Computed values

crystal  symmetry  system  experiment  functional  remark  result
AgAlSiSe4  I-4, no. 82  (1 0 1)-oriented surface  -  r2SCAN+rVV10  may be polar  surface formation energy 0.7 J/m^2
Lu8Bi7SbO32  C2, no. 5  -  -  r2SCANh  -  E_f -2.2 eV per atom
geikielite (magnesium metatitanate)  R-3, no. 148  V_O[0], O-rich regime  -  r2SCAN  -  ΔEf 6.4 eV
TlRe3Se4Cl2  P-1  -  -  r2SCAN+rVV10  -  B0 30 GPa
ordered Cd0.8Zn0.2S  I-4, no. 82  temperature: 300, carriers: electrons, doping: 19  -  r2SCAN  -  longitudinal modulus used as AMSET input 90 GPa
Ni2BiTe  P-6m2, no. 187  -  -  r2SCAN+rVV10  -  ρ 10.22 g/cc; energy relative to competing phases 26 meV per atom; cohesive energy per atom 3.82 eV per atom; DOS at the Fermi level 0.62 per eV per atom
magnesium dihydride  Pbca, no. 61  -  bulk modulus 49.8 GPa (AuSn2 type)  r2SCAN+rVV10  -  B0 55 GPa
hexagonal Pd2Ge  P-62m, no. 189  -  -  r2SCAN  -  E_f -0.5 eV per atom
Sb2TeSe2  R-3m, no. 166  -  -  r2SCAN+rVV10  -  ρ 6.05 g/cc; energy relative to competing phases 48 meV per atom; cohesive energy per atom 2.87 eV per atom
dibarium titanate  I4/mmm, no. 139  -  -  HSE06  -  calculated direct gap Eg^dir 3.47 eV
Hf2IrAl8  P4/mmm, no. 123  -  -  r2SCAN  -  B0 123 GPa
LaPd2Al2  P4/nmm  (201) surface  -  r2SCAN+rVV10  -  surface formation energy 1.5 J/m^2
CaLa5Sn3  Pnma, no. 62  -  -  r2SCAN  -  shear modulus 16 GPa; modulus of elasticity 43 GPa
Mg2IrSn  P6_3/mmc, no. 194  (0001)-oriented surface  -  r2SCAN  -  adsorption energy of the undissociated H2 molecule with the r²SCAN meta-GGA -0.06 eV
KAg2PrI6  C2  -  -  r2SCAN+rVV10  -  donor level depth EC − ED (hydrogenic model) 278.1 meV; donor Bohr radius 3.8 Å; effective static dielectric constant seen by a point charge 7.4
Ag2HgSiTe4  I-42m  Pd on Ag's site  -  the study of a defect (r2SCAN+rVV10, along one configuration coordinate)  -  room-temperature spectral width of the acceptor emission 0.18 eV
Al2SnO5  Cmcm, no. 63  pH: 7  -  a Pourbaix diagram (r2SCAN, with tabulated energies of ions and oxides)  -  Pourbaix decomposition energy at pH 7 and 1.23 V 0.11 eV per atom; mole fraction of constituent elements other than O and H leached or evolved as gas at 1.23 V, pH 7 0.00 %; volume ratio of oxygen-containing solid products to the parent phase at pH 7 and 1.23 V 1.5
Al10Si2O19  Pm  -  -  r2SCAN  -  average volume per atom 11 Å^3/atom
Zn5Al2S8  I-4m2  -  -  r2SCAN  -  donor level depth EC − ED (hydrogenic model) 51.9 meV; donor Bohr radius 16.7 Å; effective static dielectric constant seen by a point charge 8.3
Zn2TeS  I-42d  (103) surface  -  r2SCAN  -  surface formation energy 0.5 J/m^2
Cd2SnSe4  I-4, no. 82  (1 0 3)-oriented surface  -  r2SCAN+rVV10  may be polar  surface formation energy 0.6 J/m^2
cesium hexafluorostannate(IV)  P-3m1, no. 164  -  -  r2SCAN  -  net magnetization 0.0 μB/atom
PtGeSe  Pca2_1, no. 29  temperature: 300, carriers: electrons, doping: 19  -  phonons at Γ and the response to a field (r2SCAN+rVV10)  -  εs (AMSET input) 23.9; effective POP energy 26 meV
ordered CdTe0.5Se0.5  P-4m2, no. 115  C_Te  -  r2SCAN+rVV10, against HSE06's band edges  -  acceptor CTL w.r.t. VBM 0.54 eV; deepest defect transition level, from the nearer of the VBM and CBM 0.54 eV; peak emission energy Eem of the defect 0.44 eV; classical capture barrier 0.13 eV
hexagonal BaTiO3  P63/mmc  -  volume 13.21 Å³/atom (296 K, diffraction)  r2SCAN+rVV10  -  average volume per atom 13 Å^3/atom
Hg8Cd7RuTe8Se8  P1, no. 1  -  -  r2SCAN+rVV10  -  shear modulus 13 GPa; modulus of elasticity 36 GPa
ZrV2Se4  C2/m  neutral Se vacancy, Se-rich  -  r2SCAN+rVV10  -  ΔEf 4.0 eV
VAs  Fm-3m  no spin  -  r2SCAN  -  E_f -0.2 eV per atom
Li4Hf3S8  R-3m, no. 166  (0001)-oriented surface  -  r2SCAN+rVV10  -  semilocal EA 3.02 eV; depth of the valence band maximum below the vacuum level in semilocal DFT 4.59 eV
Sr2ZnSi  Amm2, no. 38  -  -  r2SCAN  -  B0 35 GPa
SrAg2SnS4  I222  -  -  r2SCAN  -  net magnetization 0.0 μB/atom
Ca2PrPd3  Cmmm, no. 65  -  -  r2SCAN+rVV10  -  average volume per atom 22 Å^3/atom